{"compound": "trimolybdenum phosphide (Mo₃P)", "space_group": "I-42m, tetragonal", "experiment": "volume 14.46 Å³/atom (173 K, diffraction)", "method": "r2SCAN meta-GGA", "volume [Å³ per atom]": 14.4}
{"compound": "CsLiS", "space_group": "P4/nmm, tetragonal", "system": "gap: G0W0", "method": "the Bethe-Salpeter equation (on r2SCAN's bands)", "binding energy of the lowest singlet exciton by the Bethe-Salpeter equation [eV]": 0.399, "height of the first bright exciton above the lowest singlet [meV]": 0.000, "separation of the lowest singlet from the first that isn't dark [meV]": 0.000, "total oscillator strength of the first bright exciton [per nm³]": 0.24, "best-polarised oscillator strength of the first bright exciton [per nm³]": 0.4, "height of the lowest singlet exciton above the lowest triplet [meV]": 22.9}
{"compound": "gallium oxyhydroxide (GaO(OH))", "space_group": "R3m, rhombohedral", "experiment": "GaO(OH) (Pnma): volume 8.19 Å³/atom (diffraction)", "method": "r2SCAN+D4", "volume [Å³ per atom]": 8.7}
{"compound": "KPt₅(CN)₁₁", "space_group": "P1, triclinic", "method": "HSE06 hybrid DFT", "computed band gap [eV]": 3.96}
{"compound": "Rb₂SnBr₄", "space_group": "Cmce, orthorhombic", "method": "r2SCAN+rVV10", "density-of-states mass of the electrons [mₑ]": 0.70, "electron mass in the lightest direction [mₑ]": 0.19, "electron mass in the heaviest direction [mₑ]": 13.98, "electrons' distance to the next band at their edge [eV]": 0.34, "density-of-states mass of the holes [mₑ]": 0.76, "hole mass in the lightest direction [mₑ]": 0.14}
{"compound": "yttrium trihydride (YH₃)", "space_group": "Pm-3n, cubic", "experiment": "YH3 (P-3c1): optical gap 2.8 eV", "method": "r2SCAN meta-GGA", "computed least direct gap [eV]": 1.35}
{"compound": "LiHfNSe", "space_group": "R-3m, rhombohedral", "system": "temperature: 300", "method": "Boltzmann equation in PET-MAD, on a structure that the potential relaxed and DFT didn't", "share of the lattice thermal conductivity that is tunnelling between modes at 300 K by the Boltzmann equation in a learned potential [%]": 2, "share of the heat-carrying phonons' scattering that is by four-phonon collisions at 300 K by the Boltzmann equation in a learned potential [%]": 7, "free path beyond which half of the heat is carried at 300 K by the Boltzmann equation in a learned potential [nm]": 27.2}
{"compound": "silver orthoborate (Ag₃BO₃)", "space_group": "R-3c, rhombohedral", "system": "temperature: 300", "method": "Boltzmann equation in PET-MAD, on a structure that the potential relaxed and DFT didn't", "share of the lattice thermal conductivity that is tunnelling between modes at 300 K by the Boltzmann equation in a learned potential [%]": 35, "share of the heat-carrying phonons' scattering that is by four-phonon collisions at 300 K by the Boltzmann equation in a learned potential [%]": 27, "free path beyond which half of the heat is carried at 300 K by the Boltzmann equation in a learned potential [nm]": 2.0}
{"compound": "NaGaO2", "space_group": "Pna21", "method": "r2SCAN, averaged at 300 K", "mean hole mass [mₑ]": 3.60}
{"compound": "Cu₂IBr", "space_group": "P-4m2, tetragonal", "system": "temperature: 300, carriers: holes, doping: 19", "method": "r2SCAN's bands with HSE06's correction to the gap (with spin-orbit coupling)", "computed band gap with spin-orbit coupling [eV]": 2.24}
{"compound": "cubic KBH4", "space_group": "F-43m", "method": "HSE06 hybrid DFT", "computed least direct gap [eV]": 7.71}
{"compound": "CaCl2-type calcium bromide", "method": "rev-vdW-DF2", "net moment [μB per atom]": 0.00}
{"compound": "rhombohedral aluminum carbide", "space_group": "R-3m, rhombohedral", "experiment": "volume 11.42 Å³/atom (diffraction)", "method": "r2SCAN+rVV10", "volume [Å³ per atom]": 11.4}
{"compound": "NaLiTl", "space_group": "P-3m1, trigonal", "method": "r2SCAN meta-GGA", "net moment [μB per atom]": 0.00}
{"compound": "HfVP", "space_group": "I4/mmm", "method": "DFT (PBEsol)", "net moment [μB per atom]": 0.00}
{"compound": "K₂MgPd₂", "space_group": "P4/nmm, tetragonal", "method": "r2SCAN meta-GGA", "energy of formation [eV per atom]": -0.30}
{"compound": "Y2In5Ge", "space_group": "Pmmm", "method": "r2SCAN meta-GGA", "net moment [μB per atom]": 0.00}
{"compound": "Sr₃W₂O₉", "space_group": "C2/c, monoclinic", "method": "DD-r2SCANH with spin-orbit coupling", "excess of the least direct gap over the band gap by DD-r2SCANH [eV]": 0.03}
{"compound": "strontium gallate (SrGa₂O₄)", "space_group": "Fd-3m, cubic", "method": "HSE06 hybrid DFT", "net moment [μB per atom]": 0.00}
{"compound": "LuBi₂S₄Cl", "space_group": "C2/m, monoclinic", "method": "r2SCAN+rVV10", "computed band gap [eV]": 2.02}
{"compound": "Tm4IrHg3", "space_group": "Cmmm", "method": "r2SCAN meta-GGA", "volume [Å³ per atom]": 22.8}
{"compound": "NbBi4", "space_group": "P4/mcc", "method": "DFT (PBEsol)", "logarithmic mean energy of the phonons that couple [meV]": 7.2, "London penetration depth without defects [nm]": 70, "coherence length without defects [nm]": 566, "product of λ and the phonons' mean square energy [meV²]": 58}
{"compound": "Hf4SbTe3", "space_group": "P-6m2", "method": "DFT-LDA", "volume [Å³ per atom]": 22.3}
{"compound": "AgRhS₂", "space_group": "P2₁/m, monoclinic", "method": "r2SCAN meta-GGA", "energy of formation [eV per atom]": -0.47}